A surface Rh atom (bonded to 9 Rh, and to Cl of the adsorbate; level with the adsorbate-free surface's top heavy atom; one of 5 alike) beside reacted SiCl4 (split into Cl3Si (on Rh) and Cl (on Rh)) on bare Rh(111) surface (1.01 nm⁻² coverage) was studied in r2SCAN ΔSCF on r2SCAN+rVV10 geometries (remark: its lab check passed, but had no case like this; other products may be lower), where its E_B(Rh 3d5/2) (E_F = 0, calibrated to one experimental line) equals 306.87 eV, its Rh 3d5/2 chemical shift referenced to the substrate's own Rh 3d5/2 line equals -0.35 eV, its Rh 3d5/2 core-level shift excluding final-state screening, relative to the same line of the substrate equals -0.41 eV and its Rh 3d5/2 XPS shift due to final-state effects, measured from the substrate's own peak equals 0.06 eV.

An Al atom (bonded to 4 O at 1.73 to 1.84 Å; 3.1 Å from the defect's centre; 2.9 Å into the amorphous Al2O3 from the interface) at interstitial H (charge -1; 2.2 Å into the amorphous Al2O3 from the interface) in a stack of amorphous Al2O3 on amorphous SiO2 was studied in HSE06 ΔSCF (remark: atoms' shifts narrowly missed their lab check; one small model of the interface; includes a wider rearrangement of the stack; the frozen core made Al's shifts 12% off in test molecules), where its Al 2p core-level shift with respect to the mean binding energy in the interior of a-Al2O3 without the defect equals 0.17 eV.

the reaction N2H4* → 2 NH2* on Mo(110) precovered with 1.7 PhEt per nm² (1.75 nm² cell, PhEt: ethylbenzene) was studied in optB88-vdW//rev-vdW-DF2 (remark: the same calculation in rev-vdW-DF2 missed its lab check on clean surfaces' barriers; the search may have missed a lower arrangement of the layer), where its E_a from the adsorbed reactant equals 0.26 eV and its E_a,rev (from separately adsorbed products) equals 3.15 eV.

Within rev-vdW-DF2, the reaction Al(N(CH3)2)* + H* → Al* + HN(CH3)2* on Al-terminated γ-TiAl(110) (remark: this method puts whole depositions too far uphill) is found to have a reaction energy for separately adsorbed reactants and products of 0.83 eV.

Within B2GP-PLYP-D3(BJ)//ωB97X-D3(BJ), the gas-phase ion-pair formation e⁻ + TiCp(OMe) → TiCp⁺ + OCH3⁻ + e⁻ (remark: not checked against measurements) is found to have a thermochemical onset at 0 K of 9.11 eV.

Within r²SCAN, a Zn atom (bonded to 5 O; 3.40 Å from the defect) at interstitial H (charge -1; as H on metal; nearest metals Zn at 1.6 Å, Zn at 1.7 Å, Ga at 2.3 Å, Zn at 2.9 Å and Zn at 3.0 Å) in amorphous mixed oxide of indium, gallium and zinc in the atomic proportions 1:3:6 (remark: such values missed their lab check; a learned potential made the glass; usually not the lowest form at this charge) is found to have a ⁶⁷Zn NMR quadrupolar coupling parameter C_Q of 8.1 MHz and a quadrupolar asymmetry parameter η_Q of 0.54.

Within LAK, oxygen vacancy in Pt(111)/a-Al2O3/Pt(111) stack (N = 9.9×10¹³ cm⁻², a-Al2O3 site coordinated to 4 Al, 5.6 Å from the electrode's outermost plane at interface 1) (remark: one site in one model; the defect moves or rebonds away from this site; only metastable here; includes a wider rearrangement of the stack; a lone defect's would differ; run without spin; not checked against measurements) is found to have a defect formation energy at the electrode Fermi level, referenced to O2 molecules of 2.19 eV, a ΔE(O at this site → O interstitial inside the metal electrode), negative if downhill of 3.07 eV and an E(O moved to nearer interface) − E(O at this site) of 1.27 eV.

An O atom (bonded to 2 Ga and 1 Zn; 3.79 Å from the defect) at an O vacancy holding one H (charge -1; as H on metal; the missing O was bonded to 3 In; nearest metals In at 1.9 Å, In at 1.9 Å, In at 2.0 Å, Zn at 2.9 Å and Ga at 3.5 Å) in amorphous phase of InGaZnO4 (3 K/ps quench) was studied in r²SCAN (remark: not checked against measurements; a learned potential made the glass; metals trap two of the electrons, and in HSE06 such forms are almost never as stable as charge +1; includes a lasting rearrangement of the glass; without the cell's charged background, about 0.2 eV higher per unit of positive charge; with the core hole its sign may differ), where its initial-state ΔBE(O 1s) vs. the O mean in the defect-free film equals 0.06 eV and its ΔE_B(O 1s, initial state) with respect to the same site in the defect-free cell equals -0.25 eV.

Within r2SCAN+rVV10, CF3 adsorbed on bare TiN(100) (coverage 0.86 per nm², intact) is found to have an E_def,surf of 0.34 eV, a molecular deformation energy on adsorption of 0.96 eV, an adsorbate-slab interaction energy, excluding deformation energies of -4.02 eV, a change in nonlocal dispersion energy on adsorption of -0.22 eV, a ΔZPVE upon adsorption of 0.00 eV and a highest normal-mode wavenumber of the adsorbate in the harmonic approximation of 1124 cm⁻¹.

gaseous RuHCl (name: chlorohydridoruthenium) was studied in B2GP-PLYP-D3(BJ)//ωB97X-D3(BJ) (remark: the singlet is spin-contaminated, so the true gap may differ much; a ground state's spin is unsure), where its singlet–quintet electronic energy gap, E(singlet) − E(quintet) equals 0.42 eV.

Within RPBE on r2SCAN geometries, Sc substituting for Pt at the unstable stacking fault for 1/6[11-2] slip on (111) in Pt (platinum) (space group Fm-3m, No. 225) (remark: not checked against measurements) is found to have a ΔE_seg (site adjacent to the fault plane, nearest position, negative = segregation favored) of -0.071 eV and a segregation energy at the lowest-energy site near the fault (negative = bound) of -0.111 eV.

Within PBE0-D3(BJ)/SMD//B3LYP-D4 with no outer waters and a literature proton hydration energy, the reaction [Ga(C4H4O6)(H2O)4]⁺ ⇌ [Ga(C4H3O6)(H2O)3] + H2O + H⁺ in aqueous solution (ligand, in any protonation state: L-tartrate) (remark: the same calculation in ωB97M-V/SMD missed its lab check; the method's mean absolute error on like measurements is 4.1 log units) is found to have an acid ionization constant (pK_a) at 25 °C of 1.0.

Within r2SCAN-D4//ωB97X-D3(BJ), the gas-phase electron-impact dissociative ionization P(CF3)3 + e⁻ → CF3⁺ + P(CF3)2 + 2e⁻ (remark: not checked against measurements) is found to have a thermochemical onset at 0 K of 11.84 eV.

The reaction [C2H5S]* + HfCl4 → Cl* + [C2H5S]HfCl3 at a full inhibitor layer of ethanethiol (bound by EtSH + OH* → C2H5S* + H2O; 3.3 per nm²), less one molecule per cell, on amorphous HfO2 with 6.7 OH per nm² (1.19 nm² cell, gas at 10 Pa) was studied in transition-state theory on rev-vdW-DF2//r2SCAN+rVV10 (remark: not checked against measurements; from a constrained structure, not a true saddle; one patch of a glass that a learned potential made; the true top may be higher; with estimated vibrations), where its Arrhenius activation energy referenced to the adsorbed state at 250 °C equals 0.97 eV, its decadic logarithm of the rate coefficient in s⁻¹ for reaction out of the adsorbed state at 250 °C equals 3.8 and its log10 of the reaction probability at 250 °C equals -0.1.

Within r²SCAN, nitrogen incorporated in place of oxygen in an amorphous oxide of In, Ga and Zn in the atomic ratio 5:1:6 (charge +1, as N bonded to an O, with O bonded to Zn at 2.02 Å, Zn at 2.11 Å, Zn at 2.15 Å, and N bonded to Zn at 1.98 Å, In at 2.12 Å, In at 2.17 Å) (remark: a learned potential made the glass) is found to have a d_O-N of 1.506 angstrom, a highest local vibrational mode frequency of the defect (harmonic, frozen host) of 786 cm⁻¹, a Bader charge on that O atom of -0.88 e and a Bader charge on that N atom of -0.86 e.

Within B3LYP-D4/C-PCM, the second transition state in the aqueous cleavage of the Si-O bond of Si(OH)3-OSi(OH)3 (a cluster model of SiO2) by two HF (3 further explicit waters, etchant at 1 mol/L, its parts already together, associative path; at this point: Si-O breaks and 2 H transfers) is found to have a Si–O distance to the leaving group of 2.257 angstrom and an imag. freq. (abs. value) of 140 cm⁻¹.

The reaction O-H* + Ru(EtCp)(NC4H4) → O-Ru(EtCp)* + pyrrole (Ru(EtCp)(NC4H4) = (ethylcyclopentadienyl)(pyrrolyl)ruthenium) at a full inhibitor layer of (dimethylamino)trimethylsilane (bound by SiMe3(NMe2) + H* → SiC3H9* + C2H7N; 0.7 per nm²) on model SiOCH: methylated a-SiO2, 2.8 Si-CH3 nm⁻², 1.4 OH nm⁻² (10 Pa gas pressure, 1.45 nm² cell) was studied in transition-state theory on optB88-vdW//r2SCAN+rVV10 (remark: not checked against measurements; from a constrained structure, not a true saddle; one patch of a glass that a learned potential made; the slab may have a lower form; the true top may be higher; with estimated vibrations), where its Arrhenius activation energy referenced to the adsorbed state at 250 °C equals 0.99 eV, its decadic logarithm of the rate coefficient in s⁻¹ for reaction out of the adsorbed state at 250 °C equals 2.3, its log10 of the rate constant of the reverse reaction in s⁻¹ at 250 °C equals 11.7 and its log10 of the reaction probability at 250 °C equals -12.0.

the formation of Al(CH3)2 and OH from AlH(CH3)2 and a free O atom via gas-phase abstraction was studied in ωB97X-D3(BJ), where its 298 K reaction entropy at 1 bar equals 16.5 J/(mol K) and its ΔZPE_rxn equals 3.0 kJ mol⁻¹.

the gas-phase reaction e + Au(CO) → CO⁺ + Au + 2e was studied in r2SCAN-D4//ωB97X-D3(BJ) (remark: not checked against measurements), where its thermochemical onset at 0 K equals 14.93 eV.

Within RPBE on r2SCAN geometries, the recoil ejection of SiF2 from the surface of clean Si(100)-p(2×2) buckled-dimer surface after addition of 8.5 F atoms per nm² (center-of-mass impulse on SiF2 along the outward normal, with its Si atom 1.49 Å below the highest atom and 2 Si-Si bonds to the substrate, cell area 1.18 nm², T = 0 K) (remark: the same calculation in r2SCAN missed its lab check on differences between elements' cohesive energies) is found to have an energy to remove a neutral SiF2 fragment to infinity without any relaxation of 2.55 eV.

Within r2SCAN with HSE06 band edges + a polaron self-interaction correction, a Si substitutional on Se in ZnSe (zinc selenide) (remark: may be too deep; the host's gap may be too narrow) is found to have a charge-state transition level (-/2-) referenced to the VBM of 1.94 eV and a charge-state transition level (-/2-) under the CBM of 0.48 eV.

Within r²SCAN, an O atom (bonded to 1 In and 3 Zn; 3.55 Å from the defect) at an O vacancy holding two H (charge +2; as one H on metal and a hydroxyl; the missing O was bonded to 2 In and 1 Ga; nearest metals Ga at 1.9 Å, In at 2.1 Å, In at 2.2 Å, Ga at 3.2 Å and Ga at 3.2 Å) in amorphous mixed oxide of indium, gallium and zinc in the atomic proportions 1:3:2 (remark: such values missed their lab check; a learned potential made the glass) is found to have a ¹⁷O quadrupolar coupling constant C_Q of -3.52 MHz and a quadrupolar asymmetry parameter η_Q of 0.40.

Within rev-vdW-DF2, C40 TaSi2 (space group P6422) is found to have a volume of 14.6 Å3/atom. When it is measured, the volume is 14.47 Å³/atom (diffraction).

Within PBEsol ΔSCF on r2SCAN+rVV10 geometries, a surface Ru atom (bonded to H, 6 Al and 4 Ru, and to C of the adsorbate; level with the adsorbate-free surface's top heavy atom; one of 4 alike) beside intact adsorbed Ta(NMe2)5 on bare RuAl(110) (coverage 1.00 per nm²) (remark: its lab check passed, but had no case like this; at best metastable, as a reacted form is lower) is found to have a Ru 3d5/2 chemical shift referenced to the substrate's own Ru 3d5/2 line of -0.03 eV.

Within HSE06 on r2SCAN+rVV10 geometries, lanthanum replacing hafnium paired with a vacancy of oxygen at the 180-degree domain wall on (010) in polar orthorhombic (Pca21) HfO2 (Pbca-type DW (tetragonal-mode reversal, no polar-layer shift), charge state +1, complex at (0, 0, 0) and (0.25, -0.25, 0.25) of the nonpolar parent, 3-coordinate O site, 53 Å² of DW per complex, DW migration with O crossing the cation plane) (remark: not checked against measurements; the defect's form is only metastable; uncorrected for its images' field, which can attract the wall) is found to have an E_b (wall step through the defect, easier direction) of 0.824 eV, an energy barrier for the domain wall to step through the defect in the harder direction of 0.993 eV, an overall energy barrier for the domain wall to pass the defect, easier direction of 1.104 eV and a ΔE_barrier for the DW to pass the defect, overall, harder direction of 1.169 eV.

Within harmonic transition-state theory on optB88-vdW//rev-vdW-DF2, the reaction Al(Me-amd)(CH3)* → Al(Me-amd)* + CH3* on Ni(111) (Me-amd: N,N'-dimethylacetamidinate) (remark: the same calculation in rev-vdW-DF2 missed its lab check on barriers) is found to have a log10 of the rate constant of the forward reaction in s⁻¹ at 200 °C of 10.4, a log10 of the rate constant of the forward reaction in s⁻¹ at 300 °C of 11.3, a log10 of the rate constant of the forward reaction in s⁻¹ at 400 °C of 11.8 and a log10 k_b (s⁻¹ per site, unit coverages) at 300 °C of 9.3.

Within B2GP-PLYP-D3(BJ)//ωB97X-D3(BJ), the gas-phase ion-pair formation e⁻ + CFI → CI⁺ + F⁻ + e⁻ (remark: not checked against measurements) is found to have a thermochemical onset at 0 K of 9.95 eV.

Within r2SCAN+rVV10, wurtzite Al0.67Sc0.33N with Ti on 6.25% of the cation sites and compensating vacancies on 2.08% of the cation sites (stress-free, one quasi-random Al28Sc16Ti3N48 cell) is found to have an open-circuit longitudinal sound velocity along the c axis of 8.14 km s⁻¹.

Within RPBE ΔSCF on r2SCAN+rVV10 geometries, an O atom (bonded to H and C) of gaseous 1-methoxy-2-methyl-2-propanol (Hmmp) (single molecule in vacuum) is found to have an O 1s ionization potential (IP, relative to vacuum, aligned to one experimental line) of 537.99 eV and an O 1s core-level shift with respect to O bound to 2 H atoms in gaseous H2O of -1.91 eV.

Within r²SCAN, layered hexagonal (held flat) AlN with Nd on 8.33% of the cation sites (stress-free, one quasi-random Al44Nd4N48 cell) (remark: not checked against measurements) is found to have a lattice constant a of 3.362 angstrom and a c-axis lattice constant of 4.317 angstrom.

Within PBE0-D3(BJ)//ωB97X-D3(BJ), the gas-phase EI fragmentation pathway SnOI2 + e⁻ → SnOI + I⁺ + 2e⁻ (remark: not checked against measurements) is found to have a thermochemical onset at 0 K of 12.15 eV.

Within transition-state theory on optB88-vdW//r2SCAN+rVV10, the reaction Mo(PhEt)2 → C16H19Mo* + H* (by C-H scission; Mo(PhEt)2 = bis(ethylbenzene)molybdenum) at a full inhibitor layer of (dimethylamino)trimethylsilane (bound by SiMe3(NMe2) → SiC5H14N* + ½ H2; 2.0 per nm²), less one molecule per cell, on bare W(110) (1.48 nm² cell, gas at 10 Pa) (remark: not checked against measurements; a structure isn't fully relaxed; with estimated vibrations) is found to have a log10 of the net turnover frequency in s⁻¹ at 150 °C, neglecting competing reactions of 4.2, a log10 of the net turnover frequency in s⁻¹ at 250 °C, neglecting competing reactions of 4.1 and a log10 of the net turnover frequency in s⁻¹ at 350 °C, neglecting competing reactions of 4.1.